Calculated properties

Q: What does DFT-PBEsol give for F substituting for O (4-fold site) in pyrochlore Pb2Ta2O7 (Fd-3m) (1 in 28) (remark: doubtful: it includes the strain energy of another functional's geometry)?
A: The substitution energy is -0.7 eV.

Q: What does DFT-r2SCAN give for the (110) facet of α-CsCl (Pm3̄m) (5.6 Å thin film)?
A: The mean distance to the nearest neighbour is 3.496 Å, the distance between the film's outermost nuclei is 2.847 Å and the shortest distance between two atoms is 3.496 Å.

Q: What does DFT-PBEsol give for the (100) facet of ordered Ta₀.₅Nb₀.₅Ru (P2/m) (13.5 Å thin film)?
A: The surface energy is 2.5 J/m².

Task: estimate the HSE06@PBE result for the (110) facet of ZnO (F4̄3m) (6.4 Å thin film).
Answer: ionization potential 7.4 eV
In experiments on ZnO (P63mc), the ionisation energy is 7.82 eV (photothreshold).

Q: What does DFT-PBEsol give for a B_C center in Zr₂CSn MAX phase (substitution level 1/8)?
A: The density of states within about 0.4 eV of the Fermi level is 0.377 states/eV per atom.

Q: What does DFT-PBE give for a neutral Ta vacancy in ZrTa2C3 (P-3m1) (24-atom cell, from the pure elements) (remark: doubtful: it includes the strain energy of another functional's geometry)?
A: The formation energy is 5.8 eV.

Q: What does DFT (LDA) give for an atomically thin sheet of ordered NiCl₁.₅Br₀.₅ (C2/m) (1L)?
A: The ionization potential is 6.1 eV.

Task: estimate the DFT-PBEsol result for a Se_As center in K₂GeAs₂ (Ibam) (25% Se substitution).
Answer: lattice constant a 7.000 Å, lattice constant b 13.24 Å, lattice constant c 6.521 Å, mean distance from the doped site to its 2 nearest neighbours 2.628 Å and change in volume per atom 0.149 %

Task: estimate the DFT-PBE result for a C_Ge center in ordered Si₀.₅Ge₀.₅ (R3̄m) (-1% equibiaxial strain in (0001) ∥ cubic {111}, replacing 1 in every 14) (remark: doubtful: it includes the strain energy of another functional's geometry).
Answer: substitution energy 1.2 eV

Task: estimate the PBE+D3(BJ) result for an atomically thin sheet of WMo₂S₆ (Cm) (1L).
Answer: ionization potential 5.8 eV

Task: estimate the DFT-PBE result for a neutral H interstitial in Ta4NbC5 (C2/m) (30-atom cell).
Answer: density of states within about 0.4 eV of the Fermi level 0.307 states/eV per atom

Task: estimate the DFT (LDA) result for the (110) facet of beta-brass (CuZn) (6.3 Å thin film) (remark: doubtful: it includes the strain energy of another functional's geometry).
Answer: surface energy 1.9 J/m²

Q: What does SevenNet-l3i5 (machine-learned potential) give for purple gold (AuAl₂)?
A: The volume is 19 Å³ per atom.
As measured, it has a volume of 18.00 Å³/atom (diffraction).

Task: estimate the PBE+D3(BJ) result for an atomically thin sheet of ordered W₀.₅Mo₀.₅Te₂ (Cm) (1L).
Answer: formation energy 0.0 eV per atom

Task: estimate the DFT-PBE result for Si₃As₄ (P4̄3m).
Answer: calculated band gap 0.4 eV

Task: estimate the DFT-PBEsol result for a Zn_Al center in Ti₄CdAlC₂ (P6̄m2) (substitution level 1/4).
Answer: density of states within about 0.4 eV of the Fermi level 0.584 states/eV per atom

Q: What does MACE-MPA-0 (machine-learned potential) give for a W_Mo center in NbMoSe₄ (P6̄m2) (substitution level 1/4) (remark: doubtful: it includes the strain energy of another functional's geometry)?
A: The substitution energy is 0.4 eV.

Q: What does DFT-PBEsol give for the (110) facet of Ga₂AlSb₃ (C222₁) (17.4 Å thin film)?
A: The ionization potential is 4.7 eV.

Q: What does DFT-PBE give for the (110) surface of Ti2Ag (I4/mmm) (12.1 Å film)?
A: The work function is 3.9 eV.

Q: What does DFT-PBE give for ordered Cs₀.₅Rb₀.₅GaS₂ (C2)?
A: The lattice constant a is 7.756 Å, the lattice constant b is 12.02 Å, the lattice constant c is 5.995 Å, the density is 3.166 g/cm³, the mean distance to the nearest neighbour is 2.652 Å and the β of the conventional cell is 114.2 °.

Task: estimate the PET-MAD-S 1.6 (machine-learned potential) result for As substituting for S (site 2 of 6) in CdZn5S6 (P3m1) (1 in 18).
Answer: substitution energy 2.3 eV

Task: estimate the DFT-r2SCAN result for the (112̄0) facet of Al₂NP (P3m1) (6.9 Å thin film).
Answer: electron affinity 3.5 eV

Task: estimate the DFT-PBEsol result for CsBaI₃ (Pnma) (remark: doubtful: a label or description may not fit the structure that was computed).
Answer: lattice constant a 9.080 Å, lattice constant b 5.246 Å, lattice constant c 20.22 Å, density 4.488 g/cm³, mean distance to the nearest neighbour 3.490 Å and mean distance from Cs to its 8 nearest neighbours 3.921 Å
Experiment gives CsBaI3 (phase not stated) a density of 4.8 g/cm³ (single crystal, Eu-doped).

Q: What does DFT-HSE06 give for the (112̄0) facet of GaAlNP (P3m1) (6.9 Å thin film)?
A: The calculated band gap is 2.4 eV.

Task: estimate the DFT (LDA) result for ordered Ga₀.₈Al₀.₂P₀.₄As₀.₆ (R3m).
Answer: formation energy -0.4 eV per atom

Task: estimate the DFT-PBEsol result for the (110) facet of RuCoAl₂ (P4/mmm) (8.2 Å thin film).
Answer: surface energy 2.5 J/m²

Task: estimate the r2SCAN+D3(BJ)-ATM result for a F_O center (next to 2 Zn) in Sn₃ZnO₄ (Pmm2) (substitution level 1/16) (remark: doubtful: the moment doesn't fit the electron count, so bands are partly filled on this k-mesh).
Answer: net spin moment of the cell 0.704 μB and largest spin moment on one atom 0.020 μB

Task: estimate the DFT-r2SCAN result for a neutral Nᵢ center in Ag₃Al₄ (I4/mmm) (calculated in a cell of 35 atoms).
Answer: density of states within about 0.4 eV of the Fermi level 0.315 states/eV per atom

Q: What does DFT-r2SCAN give for a Bi_Ru center in ZrRuO₄ (Cmmm) (substitution level 1/4) (remark: doubtful: the moment doesn't fit the electron count, so bands are partly filled on this k-mesh)?
A: The calculated gap between filled and empty levels is 0.000 eV.

Q: What does DFT-r2SCAN give for the (001) surface of FeB (Cmcm) (8.9 Å film)?
A: The net magnetic moment is 0.9 μB per atom.

Task: estimate the HSE06@PBE result for the (100) facet of alpha-PbO2-type GeO₂ (8.8 Å thin film).
Answer: ionization potential 9.7 eV

Task: estimate the DFT-PBE result for the (100) facet of ZrMoTe₈ (P422) (13.1 Å thin film).
Answer: surface energy 0.2 J/m²